Co<sub>5</sub>Ru<sub>2</sub>, (0001)-oriented slab, thickness ≈ 14 Å, indexed as {111} in the underlying cubic cell, Fe substituted for the outermost Ru by PBEsol+DMFT -> largest screened d-shell local moment in the paramagnetic phase 2.321 μB, largest unscreened (instantaneous) d-shell local moment 2.662 μB
Ba7Ca (Fm-3m), Li substituting for Ca, 1 in 4 by HISS -> density of states within about 0.4 eV of the Fermi energy 1.365 states/eV per atom
Co<sub>6</sub>HfSi<sub>6</sub> (P6/mmm, no. 191), (10-11) surface, 3.7 Å slab by r²SCAN -> surface energy per unit area 2.1 J/m2
Cd5Hg3S4Se4 (R3m), P substituting for Se (site 2 of 4), 1 in 12 by r2SCAN+SOC (remark: doubtful: it includes the strain energy of another functional's geometry) -> substitutional energy 1.4 eV
CdI2-type SnSe<sub>2</sub>, boron-for-tin substitution, substitution level 1/9 by r2SCAN+D3(BJ) -> substitutional energy 2.8 eV
V<sub>3</sub>Ti (Cmcm, no. 63), (0 0 1) surface, 8.4 Å slab by r²SCAN -> WF 4.6 eV
YB<sub>2</sub>C<sub>2</sub> (I4/mcm, no. 140) by PBEsol -> average volume per atom 10 Å3/atom
CaSr<sub>4</sub>Te<sub>5</sub> (I4/mmm, no. 139), (1 1 0) surface, 13.1 Å slab by LDA -> computed bandgap energy 2.1 eV
RhSc<sub>4</sub>Mg<sub>3</sub> (P4/mmm, no. 123), (1 1 0) surface, 6.9 Å slab by PBEsol (remark: doubtful) -> spin polarization around the Fermi energy 2.33 %, largest local spin magnetic moment μ<sub>spin</sub> 0.103 μB
WNb<sub>2</sub>Se<sub>6</sub> (C2/m, no. 12) by r²SCAN (remark: doubtful: it includes the strain energy of another functional's geometry) -> heat of formation -0.8 eV atom⁻¹
Al<sub>5</sub>Ag<sub>2</sub>Sr (Immm, no. 71), gold-for-silver substitution, substitution level 1/8 by r²SCAN -> substitutional energy -1.2 eV
Ba3MnSb2O6 (P-3m1) by r²SCAN -> density of states within about 0.4 eV of the Fermi energy 0.190 states/eV per atom, spin polarization around the Fermi energy 20.14 %, G<sub>VRH</sub> 46.51 GPa, E<sub>VRH</sub> 116.0 GPa, elastic stiffness constant C<sub>11</sub> 152.0 GPa, elastic stiffness constant C<sub>12</sub> 48.59 GPa
GaMn<sub>2</sub>Ge (I4mm, no. 107), (1 1 0) surface, 3.8 Å slab by HSE06 (remark: doubtful: it includes the strain energy of another functional's geometry) -> surface energy per unit area 0.9 J/m2
AuPd<sub>5</sub> (C2/m, no. 12), (1 0 0) surface, 4.5 Å slab by r²SCAN -> WF 5.3 eV
SnB<sub>2</sub>O<sub>3</sub>F<sub>2</sub> (Cm, no. 8) by HSE06 -> computed bandgap energy 5.8 eV; vs expt.: SnB2O3F2 (P31m): band gap 5.1 eV (powder, UV-vis reflectance)
TaS<sub>2</sub>, isolated sheet by optPBE-vdW -> density of states within about 0.4 eV of the Fermi energy 0.466 states/eV per atom
Ti4AlGeN2 (P-6m2), (11-20) surface, 4.5 Å film by HISS -> WF 3.5 eV
La2Pd4ZnHg3 (C222) by BEEF-vdW -> density of states within about 0.4 eV of the Fermi energy 0.565 states/eV per atom, E<sub>mix</sub> (ref. LaPd<sub>2</sub>Zn<sub>2</sub> and LaPd<sub>2</sub>Hg<sub>2</sub>, both I4/mmm) 2.207 meV/atom
Zn<sub>2</sub>Ca<sub>2</sub>Sr (C2/m, no. 12), sodium-for-strontium substitution, substitution level 1/5 by r²SCAN -> unit-cell parameter a 4.405 Å, b-axis lattice constant 16.57 Å, c 4.304 Å, average nearest-neighbor distance at the 2-coordinate dopant site 3.547 Å, lattice volume change on a per-atom basis -1.292 %
Sc<sub>4</sub>C<sub>2</sub>SbTe (P-6m2, no. 187), neutral antimony antisite on the scandium site (site 2 of 2), 32-atom supercell, referenced to the pure elements by r²SCAN -> E<sub>f</sub> 3.7 eV
MoW<sub>2</sub>Ta<sub>2</sub>Si<sub>10</sub> (Fmm2, no. 42) by WC -> density of states within about 0.4 eV of the Fermi energy 0.219 states/eV per atom
Na<sub>2</sub>Co<sub>2</sub>Ca<sub>3</sub>BaN<sub>2</sub> (Fmmm, no. 69) by AM05 -> density of states within about 0.4 eV of the Fermi energy 0.563 states/eV per atom
Mg2LaPt2 (P4/mmm), neutral Mg vacancy, 30-atom cell by r²SCAN -> density of states within about 0.4 eV of the Fermi energy 0.489 states/eV per atom
PrKS<sub>2</sub> (R-3m, no. 166) by HSE06 -> largest local spin magnetic moment μ<sub>spin</sub> 1.893 μB
Zn<sub>3</sub>Cd<sub>5</sub>Se<sub>2</sub>Te<sub>6</sub> (R3m, no. 160), neutral tellurium vacancy (site 1 of 6), 48-atom supercell, referenced to the pure elements by PBEsol -> E<sub>f</sub> 2.1 eV
Ge<sub>7</sub>Si<sub>5</sub>C<sub>2</sub> (R3m, no. 160), tin-for-germanium substitution (site 7 of 7), substitution level 1/21 by LDA (remark: doubtful: it includes the strain energy of another functional's geometry) -> substitutional energy 1.0 eV
Pd4Au2Cu5 (C2/m), (100) surface, 12.8 Å film by PBEsol (remark: doubtful) -> density of states within about 0.2 eV of the Fermi energy 0.401 states/eV per atom
Al2O3 (P21/c), (010) surface, 12.0 Å film by WC -> CBM depth below vacuum 4.0 eV; vs expt.: Al2O3 (amorphous): electron affinity 3 eV
Ba3ScFe2O9 (P-3m1) by rMS-RPBEl -> density of states within about 0.4 eV of the Fermi energy 0.190 states/eV per atom, spin polarization around the Fermi energy 45.35 %, largest local spin magnetic moment μ<sub>spin</sub> 2.901 μB
BiCaO<sub>2</sub>Cl (P2<sub>1</sub>/m, no. 11) by GW (G₀W₀@PBE) -> computed smallest valence-to-conduction band gap at the same k-point 5.236 eV
Sn<sub>4</sub>PbSTe<sub>4</sub> (I4/mmm, no. 139) by r²SCAN -> average volume per atom 31 Å3/atom
Zr<sub>2</sub>HfS<sub>6</sub> (P-3m1, no. 164), (11-20) surface, 7.0 Å slab by HSE06 (remark: doubtful: the cells may differ in a second way, such as a distortion that only some of them made, so their differences needn't come from the stated change) -> computed bandgap energy 1.9 eV